DFT results

r2SCAN meta-GGA gives Ruddlesden–Popper Ti₂Sr₃O₇ a mass density of 5.05 g cm⁻³ and an energy relative to competing phases of -2 meV atom⁻¹. r2SCAN+U gives tetragonal MoMnO₄ (I4₁/a) a volume of 11.5 Å^3/atom. Experiment gives MoMnO4 (C2/m) a volume of 14.23 Å³/atom (diffraction). HSE06 hybrid DFT predicts that cubic KSi (I-43m) has a calculated E_g^dir of 1.74 eV. r2SCAN+U predicts that monoclinic Fe₂Li₃O₅ (C2/m) (remark: the magnetic order is undecided) has a maximum local magnetic moment of 3.70 μB, a saturation magnetisation μ_0M_s of 1.21 T, a Fermi-level spin polarization magnitude of 100 % and an energy change from FM to the most stable non-FM ordering of 3 meV per magnetic atom. DFT (PBE) predicts that rhombohedral LaB₃O₆ (R3) has a bulk modulus B_0 of 155 GPa. DFT (PBEsol) gives trigonal ZnPb₂F₆ (P31c) an E_form of -2.29 eV/atom. r2SCAN meta-GGA predicts that tetragonal Mn₃Ba₂P₂O₂ (I4/mmm) has a volume of 18.7 Å^3/atom. r2SCAN meta-GGA predicts that KVS2 (I-42d) has an E_form of -1.26 eV/atom. r2SCAN, on the structure from r2SCAN+rVV10, of the electrons alone predicts that orthorhombic CuCsS (Cmcm) has a refractive index n (r2SCAN) of 2.005 and a birefringence calculated with r²SCAN of 0.325. HSE06 hybrid DFT predicts that tetragonal PdNi₂F₆ (P4₂/mnm) has a calculated E_g of 3.87 eV. DFT (PBE) predicts that tetragonal Cd₂BaP₂ (I4₁/amd) has a volume of 30.8 Å^3/atom. r2SCAN meta-GGA predicts that Ti6AlSnH2 (Fm-3m) (remark: the magnetic order is undecided) has a total magnetic moment per atom of 0.10 Bohr magnetons per atom. r2SCANh predicts that chalcopyrite ZnSiAs₂ has a calculated E_g^dir of 1.87 eV, a mass density of 4.73 g cm⁻³ and an energy relative to competing phases of -108 meV atom⁻¹. In the lab, it shows a smallest direct gap of 2.13 eV (300 K, A transition, electroreflectance) and a density of 4.7 g/cm³ (chalcopyrite). r2SCAN+rVV10 predicts that Mn2Rh3Sb (P-3m1) has a volume of 14.8 Å^3/atom. r2SCAN meta-GGA predicts that triclinic PbAgF₆ (P-1) has a volume of 15.3 Å^3/atom. r2SCAN+rVV10 predicts that Li2SnF6 (P-31m) has a calculated E_g^dir of 6.38 eV. r2SCAN+U predicts that rhombohedral WF₃ (R-3c) has a mass density of 7.01 g cm⁻³. r2SCAN+rVV10 predicts that cubic Sn₂CsFrI₆ (Fm-3m) has a mass density of 4.81 g cm⁻³ and an energy relative to competing phases of 19 meV atom⁻¹. DFT (PBE) predicts that rhombohedral SnSiO₃ (R3m) has a total magnetic moment per atom of 0.00 Bohr magnetons per atom. r2SCAN meta-GGA predicts that tetragonal TiSi₅O₁₂ (I-4) has a volume of 19.8 Å^3/atom. r2SCAN+U+rVV10 predicts that CsCrF4 (P-62m) has a volume of 16.8 Å^3/atom. In experiments on it, the volume is 17.28 Å³/atom (293 K, diffraction). HSE06 hybrid DFT gives 10H-SiC (P3m1) a calculated E_g of 2.90 eV. Experiment gives SiC (hexagonal, P63mc) a band gap of 3.26 eV. rev-vdW-DF2 predicts that Tl2O (P-4m2) has a mass density of 9.38 g cm⁻³. As measured, Tl2O (rhombohedral, R-3m) has a density of 10.36 g/cm³. LAK predicts that orthorhombic Na₅CsP₂ (Immm) has a calculated E_g^dir of 0.65 eV.